DFT results

Crystal	Symmetry	Case	Functional	Remark	Result	lab value
CsCl-type ScMg	-	-	r2SCAN	-	lattice constant a 3.597 Å; density 2.471 g/cm³; mean distance to the nearest neighbour 3.115 Å; mean distance from Sc to its 8 nearest neighbours 3.115 Å	a = 3.597 Å (experiment quoted from Pearson's Handbook)
RuMgO4	Pnc2	biaxial ε∥ = -0.8%, (001) plane	r2SCAN	-	lattice constant a 4.989 Å; lattice constant b 4.459 Å; lattice constant c 5.666 Å; density 4.989 g/cm³; mean distance to the nearest neighbour 1.867 Å; shortest distance from Mg to its first shell of neighbours 2.040 Å	-
MoVTi2C4	R3m	-	r2SCAN	-	lattice constant a 3.027 Å; lattice constant c 29.79 Å; density 6.123 g/cm³; mean distance to the nearest neighbour 2.134 Å	-
AlNaAsH	P6_3mc	+1% strain applied along the [11-20] axis	r2SCAN	-	lattice constant a 3.988 Å; lattice constant c 10.78 Å; density 2.799 g/cm³; mean distance to the nearest neighbour 2.052 Å; shortest distance from Al to its first shell of neighbours 1.656 Å; longest distance from Al to its first shell of neighbours 1.656 Å	-
Ti3GaC	Pm-3m	-	r2SCAN	-	lattice constant a 4.146 Å; density 5.250 g/cm³; mean distance to the nearest neighbour 2.245 Å; mean distance from C to its 6 nearest neighbours 2.073 Å	-
BaSiO3	R-3m	-3% uniaxial strain along [1-100]	r2SCAN	-	lattice constant a 5.444 Å; lattice constant c 20.01 Å; density 6.085 g/cm³; mean distance to the nearest neighbour 1.990 Å; shortest distance from Si to its first shell of neighbours 1.787 Å; longest distance from Si to its first shell of neighbours 1.870 Å	unstrained BaSiO3 (monoclinic): density = 4.4 g/cm³
In2Cd2Zn3S8	F222	biaxial ε∥ = -3.6%, (001) plane	HSE06	-	lattice constant a 10.63 Å; lattice constant b 10.79 Å; lattice constant c 11.86 Å; density 4.430 g/cm³; mean distance to the nearest neighbour 2.360 Å; shortest distance from Zn to its first shell of neighbours 2.293 Å	-
CuLi5O4	C2/m	-	HSE06	-	lattice constant a 4.604 Å; lattice constant b 9.147 Å; lattice constant c 4.589 Å; density 2.886 g/cm³; mean distance to the nearest neighbour 1.883 Å; β of the conventional cell 105.0 °	-
Ti4N3	Cmmm	-0.75% strain applied along the [010] axis	r2SCAN	-	lattice constant a 5.977 Å; lattice constant b 8.342 Å; lattice constant c 3.003 Å; density 5.178 g/cm³; mean distance to the nearest neighbour 2.067 Å; shortest distance from Ti to its first shell of neighbours 2.052 Å	-
FeRbSe2	C2/c	-	HSE06	-	lattice constant a 7.641 Å; lattice constant b 12.33 Å; lattice constant c 5.825 Å; density 3.925 g/cm³; mean distance to the nearest neighbour 2.693 Å; β of the conventional cell 112.6 °	a = 7.476, b = 12.1, c = 5.666 Å (295 K, powder X-ray diffraction, on the paper's own axes)
Au2Pt	P-3m1	-	r2SCAN	-	lattice constant a 2.860 Å; lattice constant c 7.058 Å; density 19.56 g/cm³; mean distance to the nearest neighbour 2.858 Å	-
Ta2Si	I4/mcm	biaxial ε∥ = +1.5%, (001) plane	r2SCAN	-	lattice constant a 6.264 Å; lattice constant c 4.990 Å; density 13.23 g/cm³; mean distance to the nearest neighbour 2.601 Å; shortest distance from Ta to its first shell of neighbours 2.654 Å; longest distance from Ta to its first shell of neighbours 3.313 Å	unstrained Ta2Si (Al2Cu type, tetragonal, I4/mcm): a = 6.157, c = 5.039 Å; unstrained Ta2Si (C16, I4/mcm): density = 13.5 g/cm³ (calculated from lattice constants)
ordered Cd0.5Hg0.5Se	R3m	-	r2SCAN	-	lattice constant a 4.359 Å; lattice constant c 21.29 Å; density 6.697 g/cm³; mean distance to the nearest neighbour 2.663 Å	-
GaAlSb2	R3m	-	r2SCAN	-	lattice constant a 4.357 Å; lattice constant c 21.33 Å; density 4.834 g/cm³; mean distance to the nearest neighbour 2.664 Å; shortest distance from Ga to its first shell of neighbours 2.660 Å; longest distance from Ga to its first shell of neighbours 2.666 Å	-
Sn2Mg2GeO8	C2	-	r2SCAN	-	lattice constant a 10.07 Å; lattice constant b 5.936 Å; lattice constant c 5.221 Å; density 5.303 g/cm³; mean distance to the nearest neighbour 1.969 Å; β of the conventional cell 102.3 °	-
YHBr2	P63/mmc	-	r²SCAN+D3(BJ)	-	lattice constant a 3.816 Å; lattice constant c 14.04 Å; density 4.684 g/cm³; mean distance to the nearest neighbour 2.559 Å	-
SiP	P-3m1	biaxial ε∥ = -0.5%, (0001) plane	r²SCAN+D3(BJ)	-	lattice constant a 3.503 Å; lattice constant c 7.642 Å; density 2.416 g/cm³; mean distance to the nearest neighbour 2.250 Å; shortest distance from P to its first shell of neighbours 2.250 Å; longest distance from P to its first shell of neighbours 2.250 Å	unstrained SiP (Cmc21): density = 2.4 g/cm³ (powder)
TlSbTeO6	P312	-	r2SCAN	-	lattice constant a 5.261 Å; lattice constant c 6.278 Å; density 6.066 g/cm³; mean distance to the nearest neighbour 2.053 Å; shortest distance from Te to its first shell of neighbours 1.944 Å; longest distance from Te to its first shell of neighbours 1.944 Å	-
Ba2CdBi2	Cmc21	-	r2SCAN	-	lattice constant a 5.029 Å; lattice constant b 18.74 Å; lattice constant c 8.560 Å; density 6.628 g/cm³; mean distance to the nearest neighbour 3.225 Å; mean distance from Bi to its 2 nearest neighbours 3.076 Å	-
WBa2O5	Pnma	+3.6% strain applied along the [100] axis	r2SCAN	-	lattice constant a 7.689 Å; lattice constant b 5.721 Å; lattice constant c 11.38 Å; density 7.148 g/cm³; mean distance to the nearest neighbour 2.095 Å; shortest distance from W to its first shell of neighbours 1.829 Å	WBa2O5 (Pnma): a = 7.383, b = 5.714, c = 11.47 Å (single crystal, single-crystal X-ray diffraction, on the paper's own axes)
wurtzite CdS	-	-	r2SCAN	-	lattice constant a 4.164 Å; lattice constant c 6.766 Å; density 4.723 g/cm³; mean distance to the nearest neighbour 2.544 Å; mean distance from S to its 4 nearest neighbours 2.546 Å	a = 4.135, c = 6.712 Å (wurtzite, 298 K, X-ray diffraction), density = 4.82 g/cm³ (greenockite, hexagonal)
ScSrBaSbO6	Cm	-	r2SCAN	-	lattice constant a 9.968 Å; lattice constant b 5.758 Å; lattice constant c 5.765 Å; density 5.998 g/cm³; mean distance to the nearest neighbour 2.144 Å; β of the conventional cell 125.3 °	-
LuSb2O4Cl	P4/mmm	-	HSE06	-	lattice constant a 3.740 Å; lattice constant c 8.746 Å; density 7.030 g/cm³; mean distance to the nearest neighbour 2.309 Å	-
SrBa2O3	Cmcm	6 GPa	r2SCAN	-	lattice constant a 10.97 Å; lattice constant b 6.237 Å; lattice constant c 6.341 Å; density 6.284 g/cm³; mean distance to the nearest neighbour 2.574 Å; shortest distance from O to its first shell of neighbours 2.528 Å	-
wurtzite-derived Mg2PN3	-	-	r2SCAN	-	lattice constant a 9.723 Å; lattice constant b 5.653 Å; lattice constant c 4.707 Å; density 3.122 g/cm³; mean distance to the nearest neighbour 1.780 Å; mean distance from P to its 4 nearest neighbours 1.653 Å	a = 9.705 Å (powder X-ray diffraction, on the paper's own axes)
ordered ZnSe0.5Te0.5	P3m1	2 GPa	HSE06	-	lattice constant a 4.137 Å; lattice constant c 20.38 Å; density 5.564 g/cm³; mean distance to the nearest neighbour 2.510 Å; shortest distance from Zn to its first shell of neighbours 2.443 Å; longest distance from Zn to its first shell of neighbours 2.634 Å	-
Mg2HfZn3	P4/mmm	-	r2SCAN	-	lattice constant a 3.174 Å; lattice constant c 10.30 Å; density 6.773 g/cm³; mean distance to the nearest neighbour 2.816 Å	-
FeHCl6	C2/m	2 GPa	r²SCAN+rVV10	-	lattice constant a 5.835 Å; lattice constant b 9.889 Å; lattice constant c 5.757 Å; density 2.929 g/cm³; mean distance to the nearest neighbour 1.944 Å; mean distance from the Fe site to its 6 nearest neighbours 2.220 Å	-
MoTiN	Pmn2_1	-	r2SCAN	-	lattice constant a 2.948 Å; lattice constant b 5.192 Å; lattice constant c 4.703 Å; density 7.282 g/cm³; mean distance to the nearest neighbour 2.062 Å	-
ordered CdS0.25Te0.75	R3m	-	r2SCAN	-	lattice constant a 4.517 Å; lattice constant c 44.32 Å; density 5.500 g/cm³; mean distance to the nearest neighbour 2.725 Å	-
Bi2SnSe2Te2	R3m	biaxial ε∥ = -0.8%, (0001) plane	rVV10	-	lattice constant a 4.348 Å; lattice constant c 41.54 Å; density 6.957 g/cm³; mean distance to the nearest neighbour 3.003 Å; shortest distance from Bi to its first shell of neighbours 2.922 Å; longest distance from Bi to its first shell of neighbours 3.255 Å	-
In2Mg6Sr	P4/mmm	-	PBEsol	doubtful: the k-mesh, or the interpolation on it, may be too coarse	lattice constant a 4.638 Å; lattice constant c 10.61 Å	-